Simulation summary

When Ti2Pt3Ga in P4/mmm is calculated with MACE-MPA-0 (machine-learned potential), the bulk elastic modulus is 172 GPa.
Experimentally, WB2 (P63/mmc) has a bulk modulus of 349 GPa (powder, ultrasonic). We ran DFT-PBEsol on WB2 in R-3m and found that its bulk elastic modulus is 325 GPa.
When ScTlSnBr6 in P312 is calculated with SevenNet-l3i5 (machine-learned potential), the bulk elastic modulus is 11 GPa.
When CaZnF5 in C2/c is calculated with DFT-PBEsol, the bulk elastic modulus is 72 GPa.
We ran MACE-MPA-0 (machine-learned potential) on Ta3Pd2Zn in P4mm and found that its bulk elastic modulus is 175 GPa.
We ran SevenNet-0 (machine-learned potential) on MnCuAl in P4/nmm and found that its bulk elastic modulus is 181 GPa.
When HgZn4Se3Te2 in R3m is calculated with PET-MAD-S 1.6 (machine-learned potential), the bulk elastic modulus is 51 GPa.
We ran DFT-PBEsol on Zr4N2AsSb in P-6m2 and found that its bulk elastic modulus is 171 GPa.
When Ag2SnGeBr6 in R3 is calculated with PET-MAD-S 1.6+D3(BJ) (machine-learned potential), the bulk elastic modulus is 15 GPa.
We ran DFT-PBEsol on Ba3OS2 in P-3m1 and found that its bulk elastic modulus is 52 GPa.
When La4Ti2MgZnN2 in I4/mmm is calculated with DFT-PBEsol, the bulk elastic modulus is 75 GPa.
We ran MACE-MPA-0 (machine-learned potential) on Ta2NbSn3Se6 in P-62m and found that its bulk elastic modulus is 60 GPa.
We ran optB88-vdW on Ca2AuP in R3m and found that its bulk elastic modulus is 41 GPa.
We ran DFT-PBEsol on Sn2PbSi in I-42d and found that its bulk elastic modulus is 45 GPa.
When Ba2GeSe4 in Ama2 is calculated with SevenNet-0 (machine-learned potential), the bulk elastic modulus is 22 GPa.
In the lab, InSe (γ, R3m) shows a bulk modulus of 24 GPa (single crystal, single-crystal XRD). When InSe in Pnnm is calculated with DFT-r2SCAN, the bulk elastic modulus is 25 GPa.